Calculated properties

r²SCAN+D3 predicts that C15 YAl2 has an elastic stiffness c33 of 196 GPa, an elastic stiffness c44 of 65.7 GPa and an elastic stiffness c66 of 65.7 GPa.

SCAN predicts that hcp Y has an elastic stiffness c33 of 79.2 GPa, an elastic stiffness c44 of 25.7 GPa and an elastic stiffness c66 of 26.2 GPa. Experiment gives it a C33 of 76.9 GPa, a C44 of 24.31 GPa and a C66 of 24.7 GPa (hexagonal, single crystal, 298 K).

r²SCAN+D4 gives LaRu4Sb12 (space group Im-3, #204) an elastic stiffness c33 of 215 GPa, an elastic stiffness c44 of 45.9 GPa and an elastic stiffness c66 of 45.9 GPa.

rev-vdW-DF2 predicts that NaClO3 (space group P213) has an elastic stiffness c33 of 56.7 GPa, an elastic stiffness c44 of 13.0 GPa and an elastic stiffness c66 of 13.0 GPa. As measured, NaClO3 (P213) has a C44 of 11.7 GPa (single crystal, 293 K, ultrasonic).

MS2 gives Cr3Si-type V3Ge an elastic stiffness c33 of 327 GPa, an elastic stiffness c44 of 53.5 GPa and an elastic stiffness c66 of 53.5 GPa. Experiment gives it a C44 of 70.3 GPa (300 K).

MS2 gives titanite-type CaSi2O5 (space group C2/c) an elastic stiffness c33 of 372 GPa, an elastic stiffness c44 of 24.4 GPa and an elastic stiffness c66 of 94.1 GPa.

revPBE gives NaBrO3 (space group P213, #198) an elastic stiffness c33 of 31.1 GPa, an elastic stiffness c44 of 11.4 GPa and an elastic stiffness c66 of 11.4 GPa. Measurements on it find a C44 of 15.1 GPa (single crystal, 298 K, ultrasonic).

AM05 predicts that Ti2GeC MAX phase (space group P63/mmc, #194) has an elastic stiffness c33 of 312 GPa, an elastic stiffness c44 of 132 GPa and an elastic stiffness c66 of 114 GPa.